First-principles data

When Pt9In2Bi [No. 123] is calculated with mBEEF, the electronic density of states near the Fermi level (within about 0.4 eV) is 0.478 states/eV per atom. We ran r2SCAN on the (0001) ScAl2Si2 surface [No. 164] (12.3 Å slab) and found that its work function φ is 4.18 eV. We ran PBEsol on the (110) BaIn3Bi2 surface [No. 12] (10.6 Å slab) and found that its work function φ is 3.45 eV. When Fe3Sn [No. 194] is calculated with HSE06, the net magnetization is 2.07 μ_B/atom. Experiment gives it a net moment of 1.7 μB/atom (at 2 K, by SQUID magnetometry, on a single crystal). When La2YIn3Te6 [No. 12] is calculated with PET-OMat-S (machine-learned potential) (remark: without LO-TO splitting), the maximum zone-center phonon frequency (no LO-TO splitting) is 149 cm⁻¹. When S incorporated on the Br sublattice (S_Br) in WOBr2I2 [No. 12] (25% S-doped) is calculated with rVV10 (remark: doubtful), the electronic density of states near the Fermi level (within about 0.4 eV) is 0.582 states/eV per atom. We ran rVV10 on a neutral Cd-on-Sn antisite (site 2 of 2) in MgCd3Sn2O6 [Pm] (24-atom cell, from the pure elements) (remark: doubtful: it relaxed to a cell whose proportions differ from the given one's by over 8%) and found that its defect formation energy is 1.32 eV. We ran r2SCAN on In incorporated on the Cu sublattice (In_Cu) in Ti4Cu2O [No. 227] (1 in every 8 substituted) and found that its electronic density of states near the Fermi level (within about 0.4 eV) is 0.687 states/eV per atom, its spin polarization P close to the Fermi level is -16.15 %, its M_tot per cell is 6.023 μ_B and its highest spin moment of any atom is 0.490 μ_B. We ran PBEsol on MgZnSi2Sb2As2 [No. 5] and found that its bulk modulus B is 58 GPa. When the (111) Pt3In8Ga surface [No. 221] (3.7 Å slab) is calculated with rev-vdW-DF2 (remark: doubtful), the electronic density of states near the Fermi level (within about 0.2 eV) is 0.617 states/eV per atom. When the (110) Mn2FePdNi2 surface [No. 99] (3.9 Å slab) is calculated with HSE06 (remark: doubtful: it includes the strain energy of another functional's geometry), the surface energy σ is 1.59 J m-2. We ran PBEsol on a neutral vacancy on the B sublattice (V_B) (10-fold site) in Mn5B3 [No. 69] (Mn-rich case, periodic cell with 32 atoms) (remark: doubtful: it relaxed to a cell whose proportions differ from the given one's by over 8%) and found that its defect formation energy is 1.47 eV. We ran SevenNet-l3i5 (machine-learned potential) on La2Rh2Pd [No. 127] (remark: without LO-TO splitting) and found that its maximum zone-center phonon frequency (no LO-TO splitting) is 153 cm⁻¹. When the (100) BaYNO surface [No. 29] (10.7 Å slab) is calculated with HSE06, the theoretical lowest direct bandgap is 1.896 eV. We ran PBEsol on the (100) Ca2Pt2Pd2P3 surface [No. 119] (8.2 Å slab) and found that its work function φ is 4.25 eV. We ran MS-PBEl on Ti2MoNi [No. 123] and found that its electronic density of states near the Fermi level (within about 0.4 eV) is 0.892 states/eV per atom.